DFT results

Ga₅ScN₆ (Cm) by mBJ -> theoretical band gap 3.40 eV
HfNbSi₂ (R3̄m) by DFT (PBEsol) -> theoretical band gap 0.00 eV
LaGaGe (I41md) by DFT (PBEsol) -> theoretical band gap 0.00 eV
TiRu₂Cu (P4/mmm), in the TiRu₂Al lattice by DFT (PBE) -> theoretical band gap 0.00 eV
MgO (Fm-3m), -1.2% biaxial strain in the (111) plane by GW (G0W0@PBE) -> theoretical band gap 7.10 eV; vs experiment: unstrained MgO (rock-salt, Fm-3m): band gap 8.0 eV (approximate value)
10H-ZnS (P63mc), -1% uniaxial strain along [1-100] by DFT (PBEsol) -> theoretical band gap 2.07 eV; vs experiment: unstrained ZnS (phase not stated): band gap 3.54 eV (bulk)
RuNiGe₄ (R3̄m), (112̄0) biaxial strain, ε∥ = +3%, ε⊥ = 0 by DFT (r2SCAN) -> theoretical band gap 0.00 eV
WP₂ (tungsten diphosphide) (C2/m), under 4.5 GPa by DFT (PBE) -> theoretical band gap 0.00 eV; vs experiment: WP2 (Cmc21) at ambient pressure: band gap 0 eV (a metal, no gap)
rock-salt CrN (Fm-3m) by r2SCAN+rVV10 (remark: not the ground state) -> theoretical band gap 0.00 eV
GaAlO3 (Cc), on the lattice of InAlO3 by WC -> theoretical band gap 2.03 eV; vs experiment: GaAlO3 (alloy, R-3c): band gap 6.45 eV (film, XPS energy-loss onset)
Sr₃GaPO₇ (P6₃mc), in the Ba₃GaPO₇ lattice by PBE0@PBE -> theoretical band gap 5.22 eV
Rb2CsScF6 (I4/m), -1.2% biaxial strain in the (110) plane by hybrid DFT (HSE06) -> theoretical band gap 8.14 eV
GeSi2N4 (P21/m), +1% uniaxial strain along [001], other dimensions held by HSE06@PBE -> theoretical band gap 4.86 eV
MgCd₂Zn₃O₆ (P3m1) by DFT (LDA) -> theoretical band gap 0.21 eV
MoS₂ (molybdenum disulfide), nanosheet, in the MoSe₂ lattice by MS2 -> theoretical band gap 0.93 eV
TaSi2CGe2 (P3m1), on the lattice of PbSi2CGe2 by AM05 -> theoretical band gap 0.00 eV